First-principles data

formula  symmetry  functional  mean atomic volume [Å³/atom]  observed
α-cobalt  No. 194  HSE06 hybrid DFT  12  volume = 11.07 Å³/atom (diffraction)
portlandite (calcium hydroxide)  -  DFT (PBE)  11  volume = 10.96 Å³/atom (diffraction)
SrAuSi3  No. 107  rev-vdW-DF2  19  -
bismuth telluroiodide  No. 156  HSEsol  38  -
fayalite (iron orthosilicate)  -  vdW-DF-cx  11  volume = 10.94 Å³/atom (153 K, diffraction)
nickel orthotellurate  No. 146  r2SCAN+D4  10  volume = 10.34 Å³/atom (diffraction)
KEuPSe4  No. 11  r2SCAN meta-GGA  30  volume = 29.30 Å³/atom (173 K, diffraction)
bismuth thiophosphate  No. 73  LAK  26  volume = 24.13 Å³/atom (diffraction)